Computed values

Compound & Space group & System & expt. & Method & Remark & Theoretical bandgap energy [eV] \\
\hline
α-titanium nitride bromide & Pmmn, No. 59 & +1.5% biaxial strain in the (001) plane, other dimensions held & - & DFT-LDA & - & 0.41 \\
MnCoTe$_{2}$S$_{2}$ & Pm, No. 6 & - & - & DFT (PBE) & - & 0.00 \\
wurtzite silicon carbide & - & - & band gap 3.2 eV (2H) & SCAN & - & 2.65 \\
ordered Si$_{0.5}$Ge$_{0.5}$ & P3m1, No. 156 & - & Si0.5Ge0.5 (alloy, amorphous): optical gap 1.43 eV (film, hydrogenated a-Si,Ge:H, about 50 at.% Ge, magnetron sputtered, Tauc plot) & GFN1-xTB (tight binding) & - & 0.31 \\
alpha-cesium chloride & Pm$\bar{3}$m, No. 221 & - & band gap 8.3 eV & GW (G₀W₀@PBE) & - & 7.47 \\
Ti$_{3}$Sn & Pm$\bar{3}$m, No. 221 & +1.5% uniaxial strain along [001] & - & DFT (PBEsol) & - & 0.00 \\
HgMg$_{3}$S$_{2}$Se$_{2}$ & P3m1, No. 156 & - & - & GW (G₀W₀@PBE) & - & 1.93 \\
Hf2CN & R-3m & +3% biaxial strain in the (11-20) plane, other dimensions held & - & revTPSS & - & 0.00 \\
Ge$_{2}$SiN$_{4}$ & Cc, No. 9 & +2.25% shear strain between [010] and [001] & - & optB88-vdW & - & 2.71 \\
Ga3AsSb2 & I-4m2 & - & - & r2SCAN meta-GGA & doubtful & 0.28 \\
PtPdGe2 & Pmc21 & - & - & DFT (PBEsol) & - & 0.00 \\
Cd$_{2}$WMoO$_{8}$ & P2, No. 3 & +1.2% uniaxial strain along [001] & - & HSE06 hybrid DFT & - & 3.87 \\
ordered NiGe$_{0.25}$Si$_{0.75}$ & R3, No. 146 & -1% biaxial strain in the (0001) plane & - & PW91 & - & 0.00 \\
InGa$_{6}$AlN$_{8}$ & P$\bar{4}$2m, No. 111 & +2.4% biaxial strain in the (001) plane & - & DFT (PBEsol) & - & 1.26 \\
ScAl5N6 & C2/m & +1% uniaxial strain along [010] & - & mBJ & - & 3.56 \\
ordered ZrSe$_{1.5}$S$_{0.5}$ & Cm, No. 8 & +0.5% biaxial strain in the (100) plane & - & HSE06@PBE & - & 0.96 \\